NbMo2CrN4 (P3m1) | r²SCAN+rVV10 | density of states within about 0.4 eV of the Fermi level: 0.493 states/eV per atom
AlCr4W (F-43m), Sb atom occupying a Cr lattice site, site fraction 1/16 | MACE-MPA-0 (machine-learned potential) | substitution energy: 1.70 eV
MoRu3 (P63/mmc) | SevenNet-l3i5 (machine-learned potential) | bulk modulus: 304 GPa
ordered Ba1.5Sr1.5GeO (R-3m) | r²SCAN | volume: 28.3 Å³/atom
ordered In0.4Al0.6P0.4As0.6 (Cm), Sn atom occupying an Al lattice site (next to 1 As and 3 P), site fraction 1/15 | HSE (remark: doubtful: it includes the strain energy of another functional's geometry) | substitution energy: 2.28 eV
ordered LaSe0.8S0.2 (110) (I4/mmm), 6.0-Å-thick slab | LDA | work function: 3.01 eV
Li2Se2Sr (11-20) (P-3m1), 6.4-Å-thick slab | GGA-PBEsol | surface energy: 0.62 J/m2
AsCa (P-62m) | PET-OMat-S (machine-learned potential) | volume: 26.9 Å³/atom [lab value: volume 26.39 Å³/atom (diffraction)]
MoNiCu (P-6m2), (11-20) surface, 4.1 Å film | r²SCAN | surface energy: 2.40 J/m2
Cd2GeP4Pb (I-4) | HSE | energy of mixing from CdGeP2 and CdPbP2 in the I-42d structure: 4.004 meV/atom
Ta2CrSe6 (C2/m), sheet, 1 layer | rVV10 | cleavage energy: 0.41 J/m2
As4In7P3 (R3), Te atom occupying an As lattice site (site 2 of 2), site fraction 1/8 | HSE (remark: doubtful: it includes the strain energy of another functional's geometry) | substitution energy: 0.87 eV
Au3Co2Ti3 (10-10) (P-62m), 11.8-Å-thick slab | HSE | calculated band gap: 0.00 eV
La2Cd3Ga2 (C2/m) | GGA-PBEsol | elastic Debye temperature: 226.6 K
Ba2Au3Si (Pmm2), neutral C interstitial, 24-atom cell | r²SCAN | density of states within about 0.4 eV of the Fermi level: 0.449 states/eV per atom
La2Rh3Zn (10-10) (P63/mmc), 4.8-Å-thick slab | PET-OMat-S (machine-learned potential) | surface energy: 1.06 J/m2